DFT results

Bismuth at the tellurium position (site 2 of 2) in Ge6SSe3Te2 (P3m1) (1 in 6) was studied in r²SCAN, where its calculated width of the largest electronic gap close to E_F equals 0.279 eV and its calculated HOMO-LUMO gap equals 0.000 eV.
scheelite-type calcium molybdate was studied in HSE, where its calculated width of the largest electronic gap close to E_F equals 4.884 eV and its calculated HOMO-LUMO gap equals 4.884 eV. Experiment gives it a band gap of 4.76 eV (single crystal, optical absorption edge).
ordered Sn0.25Si0.25Ge0.5 (Pmm2) was studied in HISS, where its calculated width of the largest electronic gap close to E_F equals 0.677 eV and its calculated HOMO-LUMO gap equals 0.677 eV.
Within N12, a neutral sulfur-site vacancy (site 2 of 3) in La3CdAlS7 (P6_3) (24-atom cell) is found to have a calculated width of the largest electronic gap close to E_F of 1.314 eV and a calculated HOMO-LUMO gap of 1.314 eV.
Pb substituting for Si in cubic CaSiO3 perovskite (Pm-3m) (1 in 8) was studied in optB88-vdW, where its calculated width of the largest electronic gap close to E_F equals 2.117 eV and its calculated HOMO-LUMO gap equals 2.117 eV.
Cesium at the barium position in cubic perovskite barium stannate (1 in 8) was studied in SCAN, where its calculated width of the largest electronic gap close to E_F equals 1.328 eV and its calculated HOMO-LUMO gap equals 0.000 eV. As measured, undoped BaSnO3 (cubic perovskite, Pm-3m) has a band gap of 3.17 eV (single crystal, 5 K, optical absorption).
Gold at the zirconium position in reidite (zirconium silicate) (I4_1/a) (1 in 8) was studied in GW (G₀W₀@r2SCAN), where its calculated width of the largest electronic gap close to E_F equals 2.901 eV and its calculated HOMO-LUMO gap equals 1.401 eV. Measurements on undoped ZrSiO4 (I41/amd) find a band gap of 7.1 eV (estimate from synchrotron-excited luminescence spectra).
Yttrium at the calcium position in okayamalite (Ca2B2SiO7) (1 in 8) was studied in DD-r2SCANH, where its calculated width of the largest electronic gap close to E_F equals 6.830 eV, its calculated HOMO-LUMO gap equals 2.391 eV, its cell spin magnetic moment equals 1 μB and its maximum local spin moment equals 0.298 μB.
Within HISS, Nb substituting for Ta (site 1 of 2) in BiTaO4 (P-1) (1 in 4) is found to have a calculated width of the largest electronic gap close to E_F of 4.731 eV and a calculated HOMO-LUMO gap of 4.731 eV. Measurements on undoped BiTaO4 (P-1) find a band gap of 3.06 eV (powder, UV-vis diffuse reflectance).
Au substituting for Hg in HgS (P42/mnm) (1 in 16) was studied in HSE, where its calculated width of the largest electronic gap close to E_F equals 0.236 eV and its calculated HOMO-LUMO gap equals 0.000 eV. Experimentally, undoped HgS (α (cinnabar, hexagonal), P3121) has a band gap of 2.0 eV.
Within HSE, lithium at the tantalum position in Ba2LaTaO6 (R-3) (1 in 4) is found to have a calculated width of the largest electronic gap close to E_F of 2.797 eV, a cell spin magnetic moment of 4 μB and a maximum local spin moment of 0.447 μB.
Aluminum at the tin position (next to 3 S and 3 Se) in Sn3PtS4Se4 (Pm) (1 in 6) was studied in HSE06+D3(BJ), where its calculated width of the largest electronic gap close to E_F equals 0.990 eV and its calculated HOMO-LUMO gap equals 0.000 eV.
Within TM, bromine at the sulfur position in Ac2SH4 (R-3m) (1 in 7) is found to have a calculated width of the largest electronic gap close to E_F of 2.773 eV and a calculated HOMO-LUMO gap of 0.000 eV.
Neutral interstitial hydrogen in AsOF (P2_1) (36-atom cell) was studied in r2SCAN+D3(BJ), where its calculated width of the largest electronic gap close to E_F equals 1.960 eV and its calculated HOMO-LUMO gap equals 1.689 eV.
Hf substituting for Al in CuAlTe2 (I-42d) (25% Hf) was studied in optB86b-vdW+U, where its calculated width of the largest electronic gap close to E_F equals 0.986 eV and its calculated HOMO-LUMO gap equals 0.000 eV. Measurements on undoped CuAlTe2 (I-42d) find a band gap of 2.06 eV (approximate).
Within HSE, sulfur at the phosphorus position in AgIn3P2Te2 (P-4m2) (1 in 8) is found to have a calculated width of the largest electronic gap close to E_F of 0.433 eV and a calculated HOMO-LUMO gap of 0.000 eV.